First-principles data

BrInSb₂Se₄ [C2/m] was studied in DFT (r2SCAN), where its average volume per atom equals 28.8 Å³ per atom. In the lab, BrInSb2Se4 (C2/m) shows a volume of 27.35 Å³/atom (293 K, diffraction).
Within vdW-DF2, D022 vanadium trialuminide is found to have an average volume per atom of 15.1 Å³ per atom.
CdI2-type vanadium(II) chloride [P-3m1] was studied in optB88-vdW, where its average volume per atom equals 20.9 Å³ per atom.
NbRh3 [Pm-3m] was studied in HSEsol, where its average volume per atom equals 13.9 Å³ per atom. Measurements on it find a volume of 14.43 Å³/atom (diffraction).
Within optB86b-vdW, K2B4O7 [P-1] is found to have an average volume per atom of 11.9 Å³ per atom. In the lab, it shows a volume of 11.92 Å³/atom (diffraction).
AuIn₂ [Fm-3m] was studied in BLYP, where its average volume per atom equals 27.9 Å³ per atom. Measurements on AuIn2 (Fm-3m) find a volume of 22.91 Å³/atom (diffraction).
Within r2SCAN0, geikielite (MgTiO3) [R-3] is found to have an average volume per atom of 10.0 Å³ per atom. Experiment gives it a volume of 10.26 Å³/atom (diffraction).
Bi₂O₅Sr₂ [Pnma] was studied in LAK, where its average volume per atom equals 19.6 Å³ per atom.
Within DFT (LDA), O'3-sodium nickel oxide [C2/m] is found to have an average volume per atom of 9.3 Å³ per atom. As measured, NaNiO2 (C2/m) has a volume of 9.98 Å³/atom (diffraction).
AgBiP₂S₆ [P-1] was studied in LAK, where its average volume per atom equals 23.8 Å³ per atom. Experiment gives it a volume of 21.67 Å³/atom (293 K, diffraction).
Within revPBE+D3, manganese orthosilicate [Pnma] (remark: D3 may have made this false) is found to have an average volume per atom of 11.5 Å³ per atom. Experiment gives it a volume of 11.61 Å³/atom (diffraction).
orthorhombic zinc germanium nitride [Pna2₁] was studied in hybrid DFT (HSE06), where its average volume per atom equals 11.4 Å³ per atom. Experiment gives it a volume of 11.40 Å³/atom (diffraction).
Within HSEsol, aluminum antimonide is found to have an average volume per atom of 28.8 Å³ per atom. Experiment gives AlSb (F-43m) a volume of 28.86 Å³/atom (diffraction).
Within r2SCAN+D4, BaCuSeF [P4/nmm] is found to have an average volume per atom of 20.2 Å³ per atom.
C15 Co₂Zr [Fd-3m] was studied in rVV10, where its average volume per atom equals 13.9 Å³ per atom. Measurements on it find a volume of 13.89 Å³/atom (diffraction).
Within BLYP, Eu₃Fe₅O₁₂ garnet is found to have an average volume per atom of 12.8 Å³ per atom. As measured, Eu3Fe5O12 (Ia-3d) has a volume of 12.20 Å³/atom (diffraction).
Within LAK, Heusler AlMn₂V is found to have an average volume per atom of 14.7 Å³ per atom.
Eu [Im-3m] was studied in PBE0, where its average volume per atom equals 49.5 Å³ per atom.
Within r2SCAN, at 300 K with vibrations, CGeTi₂ MAX phase is found to have an average volume per atom of 13.4 Å³ per atom.
Within revPBE, O₁₈Pb₂Se₅V₃ [Pnma] (remark: it relaxed far from the starting structure) is found to have an average volume per atom of 16.8 Å³ per atom. As measured, it has a volume of 14.74 Å³/atom (293 K, diffraction).
Within hybrid DFT (HSE06), CdNa₂S₄Sn [C2] is found to have an average volume per atom of 27.2 Å³ per atom.
hexagonal vanadium disilicide was studied in optB86b-vdW, where its average volume per atom equals 12.7 Å³ per atom. Measurements on it find a volume of 12.82 Å³/atom (diffraction).
full-Heusler HfNi₂Sn was studied in AM05, where its average volume per atom equals 14.8 Å³ per atom. Experimentally, it has a volume of 15.19 Å³/atom (diffraction).
Within r2SCAN0, CeP₂S₇Tl₂ [P2₁/c] is found to have an average volume per atom of 26.4 Å³ per atom. Experiment gives CeP2S7Tl2 (P21/c) a volume of 25.06 Å³/atom (175 K, diffraction).
potassium metaborate [R-3c] was studied in optB88-vdW, where its average volume per atom equals 14.0 Å³ per atom. In the lab, it shows a volume of 14.37 Å³/atom (diffraction).
Within hybrid DFT (HSE06), aluminum hydride [R-3c] is found to have an average volume per atom of 8.3 Å³ per atom. In experiments on AlH3 (Pnnm), the volume is 9.52 Å³/atom (293 K, diffraction).
lead fluoride [Fm-3m] was studied in rev-vdW-DF2, where its average volume per atom equals 17.6 Å³ per atom. Measurements on it find a volume of 18.02 Å³/atom (diffraction).
Within AM05, scheelite-type strontium tungstate is found to have an average volume per atom of 14.7 Å³ per atom.
Cs₂Se₈Sn₃Zn [P2₁2₁2₁] was studied in r2SCAN+D3, where its average volume per atom equals 32.7 Å³ per atom. In the lab, it shows a volume of 32.44 Å³/atom (293 K, diffraction).
ClMoNa₃O₄ [P4/nmm] was studied in hybrid DFT (HSE06), where its average volume per atom equals 16.8 Å³ per atom. As measured, ClMoNa3O4 (P4/nmm) has a volume of 16.66 Å³/atom (296 K, diffraction).
Within r2SCAN+D3, CdMoTeO6 [P-421m] (remark: D3 may have made this false) is found to have an average volume per atom of 13.9 Å³ per atom. When CdMoTeO6 (P-421m) is measured, the volume is 14.07 Å³/atom (293 K, diffraction).
Within vdW-DF3-opt2, cobalt phosphorus trisulfide [C2/m] is found to have an average volume per atom of 17.2 Å³ per atom.